Computed values

| formula | symmetry | case | measured | theory | remark | result |
|---|---|---|---|---|---|---|
| ZnPt3O6 | Cmmm, no. 65 | - | - | the study of doping limits (r2SCAN, against HSE06's band edges) | - | n-type Fermi-level limit below EC 0.538 eV; p-type dopability limit above the valence band edge -0.96 eV |
| AgZnGaTe3 (010) surface | Cm, no. 8 | - | - | r²SCAN | - | specific surface energy 0.26 J/m² |
| FeSi2 (iron disilicide) | Cmce, no. 64 | without spin polarization | FeSi2 (Cmce): volume = 12.54 Å³/atom (diffraction) | r2SCAN+rVV10 | - | mean atomic volume 12.2 Å³/atom |
| Li2SrCoO4 (103) surface | I-42m, no. 121 | - | - | r²SCAN | - | specific surface energy 1.05 J/m² |
| Cu16Mg8Sn7MoTe32 | I-42m, no. 121 | - | - | r2SCAN+rVV10 | the magnetic order is undecided | magnetic moment per atom 0.03 μB/atom |
| K2HfSe3 (311) surface | Cmc2_1, no. 36 | - | - | r2SCAN+rVV10 | - | specific surface energy 0.36 J/m² |
| α-quartz GeO2 | P3121 | (0001) surface | - | r²SCAN | - | specific surface energy 0.84 J/m² |
| AgPd2F5 | C2/m, no. 12 | - | - | r2SCAN+rVV10 | - | mean atomic volume 13.8 Å³/atom |
| Hf2TiN2 | C2/m | - | - | r²SCAN | - | E_f -1.61 eV atom⁻¹ |
| Ti3VC2Sb2 | P3m1, no. 156 | - | - | r²SCAN | - | computed VBM–CBM gap 0.00 eV |
| HfSe3 (hafnium triselenide) | P2_1/m, no. 11 | - | - | HSE06+D3 | - | mean atomic volume 22.3 Å³/atom |
| Mo6GeSi | Pm-3 | - | - | r²SCAN | - | magnetic moment per atom 0.00 μB/atom |
| Mn3Ir (0001) surface | P6_3/mmc, no. 194 | - | - | r²SCAN | - | E_ads(H) from r2SCAN -0.647 eV; energy of adsorption of CO (r²SCAN meta-GGA) -2.18 eV; ΔE(H*) − ΔE(CO*) computed with r2SCAN 1.53 eV |
| Ho5In2Te2 | Cmce, no. 64 | - | - | r²SCAN | - | shear modulus of elasticity 33 GPa; elastic modulus (E) 85 GPa |
| Pt9Cu3B5 | P-62m, no. 189 | point defect H_i | - | r²SCAN | - | binding energy of a single interstitial H atom -0.65 eV; relaxation volume of one H interstitial 3.0 Å³; ΔM_tot of the cell on adding one H atom 0.00 Bohr magnetons |
| ordered HgTe0.25Se0.75 | Pmn2_1, no. 31 | - | - | r²SCAN | - | bulk modulus B0 44 GPa |
| Lu15Bi16ZrO48 | R3 | - | - | r²SCAN | - | magnetic moment per atom 0.00 μB/atom |
| Ba3ZrRu2O9 (10-10) surface | P6_3/mmc, no. 194 | slab: large | - | RPBE | - | RPBE Ead(CH3) 0.31 eV |
| fcc calcium metal | - | - | density = 1.55 g/cm³ (fc cubic, 293 K), cohesive energy = 42.1 kcal/mol (0 K) | r2SCAN+rVV10 | - | D_calc 1.56 g/cm3; E_coh 2.21 eV atom⁻¹; density of states at the Fermi level 1.244 per eV per atom |
| trirutile V2WO6 (110) surface | - | slab: large | - | r²SCAN | - | energy of adsorption of NH3 (r²SCAN meta-GGA) -1.28 eV |
| Ag8CoSn3Te4S8 (111) surface | Fmm2, no. 42 | - | - | r²SCAN | - | specific surface energy 0.39 J/m² |
| Cs3IO5 | Cmcm, no. 63 | - | - | r²SCAN | - | magnetic moment per atom 0.00 μB/atom |
| ZnBeO2 | Pna2_1, no. 33 | - | - | a search for surface states (r2SCAN) | may differ on a face or cut of like energy | computed total extent of surface states into the band gap 0.23 eV; computed in-gap extent of occupied surface states above the bulk VBM 0.23 eV; computed intrusion of empty surface bands into the bulk gap 0.00 eV |
| Zr3GeN2 | P6_3/mmc, no. 194 | point defect P_i | - | r²SCAN | - | relaxation volume of one P interstitial 12.5 Å³; ΔM_tot of the cell on adding one P atom 0.00 Bohr magnetons |